Computed values

Sn₂Ge₅Si in I-42m, tetragonal; LDA; average volume per atom 24.1 A^3/atom
TiTa₂NbC₄ in Cmmm, orthorhombic, -1.6% biaxial strain in the (001) plane; MACE-MPA-0 (machine-learned potential); average volume per atom 10.7 A^3/atom
SnGeSi₁₀ in Cm, monoclinic, -1% biaxial strain in the (100) plane; r2SCAN; average volume per atom 21.0 A^3/atom
ZrTi₃O₈ in Cm, monoclinic; SevenNet-l3i5 (machine-learned potential); average volume per atom 12.6 A^3/atom
Nb₂ZrTiO₈ in P-42m, tetragonal; SevenNet-l3i5+D3(BJ) (machine-learned potential); average volume per atom 10.7 A^3/atom
SnPb₂SiGe₄ in Amm2, orthorhombic; SevenNet-l3i5 (machine-learned potential); average volume per atom 29.0 A^3/atom
Hg₂STe in P-4m2, tetragonal, +0.5% biaxial strain in the (001) plane; Stillinger-Weber (force field); average volume per atom 29.2 A^3/atom
CdAl₂HfO₆ in P-3m1, trigonal, -1.5% biaxial strain in the (0001) plane; PBE; average volume per atom 11.3 A^3/atom
PdNi₃Ag₂Sn₂ in Pm, monoclinic, +1.5% biaxial strain in the (010) plane; revPBE; average volume per atom 16.3 A^3/atom
Ni₃Cu₃Sn₂ in Amm2, orthorhombic, +1.2% biaxial strain in the (100) plane; PBE; average volume per atom 13.9 A^3/atom
InGa₄AlN₆ in Cm, monoclinic, -2% biaxial strain in the (010) plane; PET-OMat-S (machine-learned potential); average volume per atom 11.9 A^3/atom
Hg₆SeTe₅ in P-3m1, trigonal; PBE; average volume per atom 28.0 A^3/atom
Tb₃Al in Pm-3m, cubic, -1% uniaxial strain along [111]; SevenNet-0 (machine-learned potential); average volume per atom 27.1 A^3/atom
Hf₂VSnSe₈ in P-3m1, trigonal; PBE+D3(BJ); average volume per atom 23.3 A^3/atom
Al2AsSb in P3m1; PET-OMat-S (machine-learned potential); average volume per atom 26.8 A^3/atom
WMoS₂Se₂ in P3m1, trigonal; GFN1-xTB (tight binding); average volume per atom 18.1 A^3/atom
Cd3Zn5S8 in P3m1, +2% uniaxial strain along [1-100]; SevenNet-l3i5 (machine-learned potential); average volume per atom 22.5 A^3/atom
PtNiSi₂ in Pmc2₁, orthorhombic, at 15 GPa; PBE; average volume per atom 12.9 A^3/atom
HfWO₄ in Cmmm, orthorhombic, -1.5% biaxial strain in the (001) plane; r2SCAN; average volume per atom 11.8 A^3/atom
VPd₃ in Fmmm, orthorhombic; MACE-MPA-0 (machine-learned potential); average volume per atom 14.8 A^3/atom; vs experimental value: VPd3 (I4/mmm): volume = 14.34 Å³/atom (diffraction)
LiCuS in F-43m, cubic, at 4 GPa; PBEsol; average volume per atom 13.1 A^3/atom
Lu₂Ru₃Fe₃Si₄ in P2/m, monoclinic; PET-OMat-S (machine-learned potential); average volume per atom 14.8 A^3/atom
NaLaTi₂O₆ in I-42m, tetragonal, -2.4% biaxial strain in the (001) plane; SevenNet-0 (machine-learned potential); average volume per atom 11.4 A^3/atom
TiTaRu2 in P4/mmm, +1% uniaxial strain along [001]; SevenNet-l3i5 (machine-learned potential); average volume per atom 15.3 A^3/atom
Hf2ZrSe4Te2 in C2/m; PBE+D3(BJ); average volume per atom 25.9 A^3/atom
Zr6AlSb in P-6m2, at 7.5 GPa; PBE; average volume per atom 20.3 A^3/atom
CrRh2O4 in Fd-3m; PBEsol (remark: doubtful); average volume per atom 10.7 A^3/atom
Zr₂TiN₃ in C2/m, monoclinic, C2/m order with 44% unlike pairs; PBE; average volume per atom 11.3 A^3/atom
Nb₃ReS₄Se₄ in P3m1, trigonal, +1% biaxial strain in the (0001) plane; GFN1-xTB (tight binding) (remark: doubtful: it relaxed to a cell whose proportions differ from the given one's by over 8%); average volume per atom 17.3 A^3/atom
HfGeO₄ in P-42₁m, tetragonal; PBEsol; average volume per atom 10.9 A^3/atom; vs experimental value: HfGeO4 (I41/a): volume = 10.34 Å³/atom (diffraction)
CoPd in P3m1, -1.2% uniaxial strain along [0001]; PET-OMat-S (machine-learned potential); average volume per atom 13.3 A^3/atom
ZrSi₃O₈ in Cmmm, orthorhombic; PBEsol; average volume per atom 9.0 A^3/atom